* EuB₂S₄ (P2₁/c), temperature: 300: Boltzmann equation in the hybrid HSE06 (remark: without scattering by spins) mean lattice thermal conductivity at 300 K by the Boltzmann equation in HSE06 1.96 W/(m K), lattice thermal conductivity in its worst direction at 300 K by the Boltzmann equation in HSE06 1.20 W/(m K), ratio of the best direction's lattice thermal conductivity to the worst's at 300 K by the Boltzmann equation in HSE06 2.26
* (011)-oriented GaAl₂P₃ surface (Imm2): DFT-r2SCAN (remark: may be polar) surface energy 1.2 J/m2
* Ba₂TeBr₂ (P3̄m1), temperature: 300, mass of: Br, mass: 35.5: Boltzmann equation in r²SCAN+rVV10, with Br's mass set to 35.5 share of the lattice thermal conductivity that is tunnelling between modes at 300 K by the Boltzmann equation in r2SCAN, with one element's mass changed 3.39 %, share of the heat-carrying phonons' scattering that is by four-phonon collisions at 300 K by the Boltzmann equation in r2SCAN, with one element's mass changed 10.8 %, free path beyond which half of the heat is carried at 300 K by the Boltzmann equation in r2SCAN, with one element's mass changed 24.2 nm, lattice thermal conductivity along a at 300 K by the Boltzmann equation in r2SCAN, with one element's mass changed 1.98 W/(m K), lattice thermal conductivity along b at 300 K by the Boltzmann equation in r2SCAN, with one element's mass changed 1.98 W/(m K), lattice thermal conductivity along c at 300 K by the Boltzmann equation in r2SCAN, with one element's mass changed 2.25 W/(m K)
* K₂HfO₃ (P6₃/mcm): DFT-r2SCAN volume 15 Å³/atom
* Ca₅Sb₂Te₂ (Cmce): DFT-r2SCAN volume 32 Å³/atom
* YWB4 (Pbam), temperature: 300, mass of: B, mass: 40.0: Boltzmann equation in r²SCAN, with B's mass set to 40 mean lattice thermal conductivity at 300 K by the Boltzmann equation in r2SCAN, with one element's mass changed 19.48 W/(m K), lattice thermal conductivity in its best direction at 300 K by the Boltzmann equation in r2SCAN, with one element's mass changed 22.71 W/(m K), lattice thermal conductivity in its worst direction at 300 K by the Boltzmann equation in r2SCAN, with one element's mass changed 16.85 W/(m K), ratio of the best direction's lattice thermal conductivity to the worst's at 300 K by the Boltzmann equation in r2SCAN, with one element's mass changed 1.35, mean lattice thermal conductivity with one isotope of each element at 300 K by the Boltzmann equation in r2SCAN, with one element's mass changed 20.91 W/(m K), mean width of the phonons, as a share of their frequency, at 300 K by the Boltzmann equation in r2SCAN, with one element's mass changed 0.31 %
* skutterudite nickel triphosphide: DFT-r2SCAN net magnetic moment 0.0 μB/atom
* Ag2HgSiTe3Se (P1): r²SCAN+rVV10 net magnetic moment 0.0 μB/atom
* CoSeI (Pmmn): DFT-HSE06 computed band gap 0.4 eV
* Sr2Zn3O5 (Amm2), (120) surface: DFT-r2SCAN surface energy 0.8 J/m2
* Mg₂ZnS₃ (Cmc2₁): DFT-r2SCAN net magnetic moment 0.0 μB/atom
* SrTa₈O₁₄ (Pbam): DFT-r2SCAN lattice thermal conductivity in its best direction at 300 K by the Boltzmann equation in r2SCAN 6.07 W/(m K)
* Ag2CdSiS4 (Pc): DFT-r2SCAN net magnetic moment 0.0 μB/atom
* orthorhombic bismuth metasilicate (Cmc2₁): r²SCANh net magnetic moment 0.0 μB/atom
* cubic boron monoarsenide: DFT-HSE06 computed least direct gap 4.12 eV, density 5.24 g/cm³, energy above competing phases 14 meV/atom; vs measured: smallest direct gap 4.12 eV (298 K, ellipsometry), density 5.22 g/cm³ (zincblende, 300 K)
* La3Mg4Si4 (Immm): r²SCAN, for the best-conducting or the mean polarisation (remark: above a zero of ε1 at 0.38 eV that is too damped to count) energy of the lowest plasmon for the best-conducting or the mean polarisation 13.21 eV
* Na₃InO₃ (P2₁/c), temperature: 900, bands: hse06, carriers: electrons, doping: 19: strained cells' levels (r²SCAN, without spin-orbit coupling) electrons' deformation potential 0.5 eV
* huebnerite manganese tungsten oxide: r²SCAN+U computed band gap 2.6 eV
* W₂GaC (P6₃/mmc): DFT-r2SCAN bulk modulus 226 GPa
* zirconium triselenide (P2₁/m): r²SCAN+rVV10 volume 24 Å³/atom; vs measured: volume 23.74 Å³/atom (diffraction)
* YCo₉Si₄ (I4/mcm): DFT-r2SCAN width of the hyperbolic range of photon energy 0.00 eV, chroma C* 4, lightness L* 77.8, redness a* 3, yellowness b* 3, least plasma energy over polarisations 2.30 eV
* Ba₂CuS₃ (Cmcm): DFT-r2SCAN formation energy -1.6 eV/atom
* (001)-oriented LiCa₂CuN₂ surface (P4₂/mnm): DFT-r2SCAN surface energy 1.3 J/m2
* Cu3InTe4 (P-4m2), temperature: 300: Boltzmann equation in the hybrid HSE06 (remark: without scattering by electrons; metallic, and in good metals electrons carry most of the heat; the lattice part leaves out scattering by electrons, so may be too high) mean lattice thermal conductivity at 300 K by the Boltzmann equation in HSE06 3.45 W/(m K), lattice thermal conductivity in its worst direction at 300 K by the Boltzmann equation in HSE06 2.34 W/(m K), ratio of the best direction's lattice thermal conductivity to the worst's at 300 K by the Boltzmann equation in HSE06 1.71